Calculated properties

- SrCuNiP2 in I-4m2, Co on the Ni site, 1 out of 5: MACE-MPA-0 (machine-learned potential) (remark: doubtful: it relaxed to a cell whose proportions differ from the given one's by over 8%) substitution energy 0.31 eV
- ScCu2Si in Cmcm: PET-MAD-S 1.6 (machine-learned potential) formation energy per atom -0.50 eV/atom
- Mg4Pd3 in R-3, neutral Mg vacancy (next to 2 Mg and 6 Pd), 28-atom cell: r2SCAN mean outward NN displacement Δr around the defect -0.310 Å, maximum displacement of a host atom from its unrelaxed position 2.466 Å
- 4H-GaSe, Bi on the Se site (site 3 of 4), 1 out of 24: N12 (remark: doubtful) calculated largest spacing between adjacent energy levels near the Fermi level 0.390 eV [measured: GaSe (P63mc): band gap = 3.0 eV (film, 2 layers, 77 K, scanning tunnelling spectroscopy)]
- ordered PbS0.625Se0.375 in Pm, neutral vacant Se site (site 3 of 3), 32-atom simulation cell: LDA calculated HOMO-LUMO gap 0.033 eV
- Mg2Zn4Se2S3Te in Cm: PBEsol electron effective mass m* 0.15 mₑ
- ordered In0.5Al0.5S in C2/m: LDA mean density of states in a window of roughly ±0.4 eV centred on EF 0.073 states/eV per atom
- FePt2Ni(100) surface in I-4m2, 3.7 Å slab: AM05 (remark: doubtful) electron spin polarization in an energy window around EF -49.80 %
- Ga3AlAs4 in P21, neutral Ga-on-As antisite (site 4 of 4), 64-atom cell: HSE06 calculated largest spacing between adjacent energy levels near the Fermi level 0.325 eV, calculated HOMO-LUMO gap 0.325 eV [measured: Ga0.75Al0.25As (alloy, F-43m): band gap = 1.81 eV (film, 300 K, direct, reflectivity)]
- WCoGe2Si2 in P4/mmm, neutral vacant Ge site, 24-atom host supercell, chemical potentials taken from the elemental phases: HSE06 (remark: doubtful: it includes the strain energy of another functional's geometry) E_f -0.54 eV
- Ta4PtNi in P4/mcc, (101) surface, 5.9 Å film: WC mean density of states in a window of roughly ±0.2 eV centred on EF 1.096 states/eV per atom
- Cu2GeSSe2 in Cm, Sb on the Ge site, 1 out of 5: HSE06 mean density of states in a window of roughly ±0.4 eV centred on EF 0.227 states/eV per atom
- Ta2Mo2Se5Te3 in P1: LDA mean density of states in a window of roughly ±0.4 eV centred on EF 0.411 states/eV per atom
- KTlO2 in R-3m, Ga on the Tl site, 1 out of 13: HSE06 (remark: doubtful: it includes the strain energy of another functional's geometry) substitution energy -2.54 eV
- ordered Mg0.75Cd0.25Te in Pm-3m: LDA mean density of states in a window of roughly ±0.4 eV centred on EF 0.250 states/eV per atom, ΔH_mix relative to CdTe (Fm-3m) and MgTe (Fm-3m) 6.641 meV atom⁻¹
- Hg4Zn3Te7 in Cm, neutral Te vacancy (site 2 of 7), 42-atom cell: HSE06 calculated largest spacing between adjacent energy levels near the Fermi level 0.506 eV, calculated HOMO-LUMO gap 0.506 eV
- hexagonal YH3O3(0001) surface in P6_3/m, 8.7 Å slab: WC (remark: doubtful: it includes the strain energy of another functional's geometry) surface energy γ 0.70 J/m²
- SnZnGe2O6 in R3, neutral vacant Sn site, 40-atom simulation cell: HSE06 mean density of states in a window of roughly ±0.4 eV centred on EF 0.001 states/eV per atom
- ScHf2Zr3N6 in C2/m: PBEsol atomic volume 11.5 Å³ per atom
- V2Te3 in R-3c, neutral Te interstitial, in the tellurium-rich limit, using a cell of 30 atoms: PET-OMat-S (machine-learned potential) E_f 2.09 eV
- Y8GeAs3Te3 in R-3m, neutral N interstitial, 30-atom cell, from the pure elements: PET-OMAD-S (machine-learned potential) E_f -2.24 eV
- Ba2BiNbO6 in R-3, neutral vacant O site, 30-atom simulation cell: r2SCAN calculated largest spacing between adjacent energy levels near the Fermi level 1.385 eV, calculated HOMO-LUMO gap 1.385 eV [measured: Ba2BiNbO6 (double perovskite, R-3): band gap = 2.8 eV (film, 300 K, UV-vis-NIR absorption)]
- Y3PtAuAgIn3 in P3, neutral Ag-on-In antisite defect, 27-atom simulation cell: PBEsol (remark: doubtful) mean density of states in a window of roughly ±0.4 eV centred on EF 0.478 states/eV per atom
- Pt5Ag in Cmmm: PET-OMAD-S (machine-learned potential) compression modulus 234 GPa
- IrCo3Si2 in Pmc2_1: PBEsol formation energy per atom -0.52 eV/atom
- In4SbAs3Sn4S4 in R3m: HSE06 calculated band gap 0.00 eV
- LaRhAsF(101) surface in P4/nmm, 10.9 Å slab: PBEsol surface energy γ 1.03 J/m²
- alpha-NiMoO4, N on the O site (site 3 of 5), x_N = 6.25%: HSE06 calculated HOMO-LUMO gap 1.611 eV, M_tot per cell 7 Bohr magnetons, largest atomic spin magnetic moment 1.711 Bohr magnetons
- NaAlI4 in I-4: HSE06 electron effective mass m* 0.44 mₑ
- Hf2NbSb in P4/mmm, Zr on the Nb site, 1 out of 8: r2SCAN substitution energy 0.02 eV
- NbPtSi in Pnma, (010) surface, 9.5 Å film: HSE06 calculated band gap 0.00 eV
- PtNb2Te6 in C2/m, Mo on the Nb site, 1 out of 10: r²SCAN+rVV10 substitution energy 1.17 eV